1. wurtzite AlN (P63mc): GLLB-SC mean electron mass 0.32 m_e
2. stannite HgCu2GeS4, ε_biax = +2.25% in the (001) plane, all other strains zero: DFT (PBEsol) energy relative to the unstrained cell 10.10 meV/atom, mean in-plane stress, positive in tension 3.522 GPa
3. cotunnite HfO2, ε_biax = -2.25% in the (100) plane, all other strains zero: HSE06@PBE calculated smallest direct gap 5.010 eV; vs lab value: unstrained HfO2 (phase not stated): smallest direct gap = 5.9 eV
4. α-Bi2O3 (P21/c), -1.5% biaxial strain in the (010) plane: DFT (r2SCAN) volume 16 Å³/atom; vs lab value: unstrained Bi2O3 (P21/c): volume = 16.47 Å³/atom (diffraction)
5. Ca2Br3Cl (Pm): DFT (PBEsol) volume 31 Å³/atom
6. Ti5TlSe8 (C2/m): DFT (LDA) density of states within about 0.4 eV of the Fermi level 0.649 states/eV per atom
7. SnInTa2S4 (P-6m2), uniaxially strained by +1.5% along [0001]: DFT (PBEsol) volume 21 Å³/atom
8. rock-salt HfC (Fm-3m): PW91 density of states within about 0.2 eV of the Fermi level 0.140 states/eV per atom
9. Sn2GeSi (R3m), uniaxially strained by +1.2% along [11-20]: DFT (PBE) mean transverse strain -0.346 %
10. CrMoSb4 (P2), -2% isotropic strain within the (010) plane: PET-OMat-S (machine-learned potential) energy relative to the unstrained cell 9.881 meV/atom, mean in-plane stress, positive in tension -3.522 GPa
11. In2SbBr, sheet: hybrid DFT (HSE06) (remark: doubtful) ionization energy 4.9 eV
12. AuTh (Cmcm): rVV10+SOC calculated band gap 0.0 eV
13. InGa3O6 (Cm), +1% biaxial strain in the (010) plane: DFT (PBEsol) lattice constant a 11.58 Å, lattice constant b 3.163 Å, lattice constant c 6.817 Å, density 5.892 g/cm³, mean distance to the nearest neighbour 1.885 Å, shortest distance from Ga to its first shell of neighbours 1.793 Å
14. NbSiC2 (P63mc), uniaxially strained by -0.8% along [11-20]: DFT (PBE) density of states within about 0.2 eV of the Fermi level 0.432 states/eV per atom, energy relative to the unstrained cell 0.792 meV/atom, uniaxial stress, positive in tension -2.451 GPa
15. Mn4CaEuP4 (P2/m), +0.8% isotropic strain within the (001) plane: DFT (PBE) largest spin moment on one atom 6.417 μB, energy relative to the unstrained cell 1.179 meV/atom, mean in-plane stress, positive in tension 1.541 GPa
16. HfBaS3 (P3m1): WC hole mass (harmonic mean over directions) 0.856 m_e
17. rhombohedral NbLiO3 (R3c), -1.5% isotropic strain within the (0001) plane: DFT (PBE) calculated smallest direct gap 3.603 eV; vs lab value: unstrained NbLiO3 (R3c): smallest direct gap = 4.3 eV (single crystal, 298 K, direct transition)
18. ZnSiO3 (Cm), uniaxially strained by +1% along [001]: DFT (PBEsol) volume 10 Å³/atom; vs lab value: unstrained ZnSiO3 (C2/c): volume = 11.05 Å³/atom (diffraction)
19. VMoSeTe3 (P3m1): rev-vdW-DF2 volume 24 Å³/atom
20. Al2CoTa (I4/mmm): DFT (PBE) (remark: not the ground state) net moment 0.1 μB/atom
21. MoSnS4, free-standing 2D crystal: DFT (PBE) energy of formation -0.3 eV/atom
22. ScGe2SbS5 (P3m1): DFT (PBE) (remark: doubtful: it includes the strain energy of another functional's geometry) energy of formation -0.7 eV/atom
23. Pb3GeO4 (Cm), constrained to the Sn3GeO4 lattice: rev-vdW-DF2 calculated smallest direct gap 1.643 eV
24. tetradymite-type Sb2SeTe2 (R-3m), +1.5% biaxial strain in the (0001) plane: PET-OMat-S+D3(BJ) (machine-learned potential) volume 30 Å³/atom; vs lab value: unstrained Sb2SeTe2 (R-3m): volume = 30.32 Å³/atom (302 K, diffraction)